Computed values

Formula, Symmetry, Case, Functional, V/N [Å³ per atom], observed
SnTiO3, P21/m, -, r2SCAN, 14.5, -
Ag3Cd2BiO6, C2/m, -1% biaxial strain in the (010) plane, PBEsol, 15.4, -
MgGeBi2, "I-42d, #122", -, r2SCAN+D3(BJ)-ATM, 33.9, -
BeZnSeTe, "Pmm2, #25", +2.4% uniaxial strain along [001], SCAN, 22.5, -
Mg2HgZn5Te8, "P3m1, #156", -, HISS, 30.5, -
HfAu4, "I4/m, #87", +1% uniaxial strain along [001], MS1, 17.3, -
α-anhydrous beryllium sulfate, -, at 4.5 GPa, PET-MAD-S 1.6 (machine-learned potential), 10.4, BeSO4 (I-4) at ambient pressure: volume 11.59 Å³/atom (diffraction)
TaTe4 (tantalum tetratelluride), "P4/mcc, #124", -0.8% uniaxial strain along [001], r2SCAN, 30.1, unstrained TaTe4 (P4cc): volume 28.89 Å³/atom (diffraction)
IrAl7, "Pmmm, #47", -, HSE12s, 15.2, -
GaBP2, "Pmc21, #26", -, PBEsol+D3(BJ), 15.0, -
KSrP, F-43m, -, PBEsol, 32.9, -
Ag3Mg2BiO6, C2/m, -, r2SCAN, 13.5, -